Calculated properties

compound  space group  case  functional  remark  top zone-centre optical mode [1/cm]  lab value
SnSiO4  Ima2  -  MACE-MPA-0 (machine-learned potential)  without LO-TO splitting  1047  -
AsFe2SbO6  R3m, No. 160  -  MACE-MPA-0 (machine-learned potential)  not the ground state; without LO-TO splitting  695  -
half-Heusler ScNiSb  F-43m, No. 216  -  GGA-PBE  without LO-TO splitting  235  -
TaMoCSn  Pmm2, No. 25  -  PET-OMAD-S (machine-learned potential)  without LO-TO splitting  651  -
InCu7O4  P2/m, No. 10  -  MACE-MPA-0 (machine-learned potential)  without LO-TO splitting  590  -
NbBGe2  P3m1, No. 156  in the VBGe2 lattice  PET-OMat-S (machine-learned potential)  without LO-TO splitting  363  -
scandium nitride (ScN)  Fm-3m, No. 225  in the NbN lattice  GGA-PBEsol  without LO-TO splitting  365  ScN (Fm-3m): highest zone-centre phonon 340.7 cm⁻¹ (film, spectroscopic ellipsometry)
titanium trialuminide (TiAl3)  Cmmm, No. 65  -  PET-OMat-S (machine-learned potential)  without LO-TO splitting  368  -
PbSrTi2O6  Amm2, No. 38  -  r²SCAN  without LO-TO splitting  725  -
MgCu3S2Se2  P3m1  -  GGA-PBEsol  without LO-TO splitting  362  -
SiGe  P-6m2, No. 187  [11-20] axis strained uniaxially by +1.6%  PET-OMat-S (machine-learned potential)  without LO-TO splitting  470  Si0.5Ge0.5 (diamond-type random alloy, Fd-3m): highest zone-centre phonon 490 cm⁻¹ (film, 300 K, Raman scattering)
rock-salt LaAs  Fm-3m  -  LDA  without LO-TO splitting  133  -
CuBiC2O6  R-3, No. 148  -  SevenNet-0 (machine-learned potential)  without LO-TO splitting  1340  -
In4GaAl3N8  P3m1, No. 156  -  PET-OMAD-S (machine-learned potential)  without LO-TO splitting  776  -
θ-tantalum nitride  -  [0001] axis strained uniaxially by +3.6%  r²SCAN  without LO-TO splitting  497  -
ZrTa2  I4/mmm  +1.5% uniaxial strain along [001]  PET-MAD-S 1.6 (machine-learned potential)  without LO-TO splitting  143  -
C15 SrIr2  -  -  RPBE  without LO-TO splitting  164  -
Mo2NiAl  Fm-3m  at 6 GPa  SevenNet-l3i5 (machine-learned potential)  without LO-TO splitting  329  -
BiRuO3  R3c, No. 161  -  MACE-MPA-0 (machine-learned potential)  without LO-TO splitting  466  -
MgCdTe2  P-4m2  -2.4% uniaxial strain along [001]  PBE+D3(BJ)  without LO-TO splitting  270  -
defect chalcopyrite zinc indium selenide  -  biaxial ε∥ = +1.5%, (001) plane  r²SCAN  without LO-TO splitting  209  -
La2InAl2Sb  Imm2, No. 44  -  GGA-PBEsol  without LO-TO splitting  351  -
In2AlAs2Sb  P3m1, No. 156  biaxially strained by -2.4% in the (0001) plane, cell otherwise fixed  GGA-PBEsol  without LO-TO splitting  351  -
YbMg2Bi2  P-3m1, No. 164  biaxial ε∥ = +1.2%, (0001) plane  GGA-PBE  without LO-TO splitting  214  -
Nb2Ti2CN  Pm, No. 6  -  MACE-MPA-0 (machine-learned potential)  without LO-TO splitting  536  -
cubic lanthana  Ia-3, No. 206  biaxial ε∥ = +2.4%, (111) plane  r²SCAN  without LO-TO splitting  508  unstrained La2O3 (P-3m1): highest zone-centre phonon 408 cm⁻¹ (single crystal, Raman spectroscopy)
ZrSiC2  R3m, No. 160  biaxial ε∥ = +3%, (0001) plane  GGA-PBE  without LO-TO splitting  734  -
MgAs2O6  P42/mnm, No. 136  -  MACE-MPA-0 (machine-learned potential)  without LO-TO splitting  793  -
rock-salt barium telluride  -  -  r²SCAN  without LO-TO splitting  94  -
Zn2WGeO6  R3  -  SevenNet-l3i5 (machine-learned potential)  without LO-TO splitting  817  -
InAlSb2  P-4m2, No. 115  -  GGA-PBE  without LO-TO splitting  301  -
Y2In3BN6  Cm  -  PET-OMat-S (machine-learned potential)  without LO-TO splitting  1168  -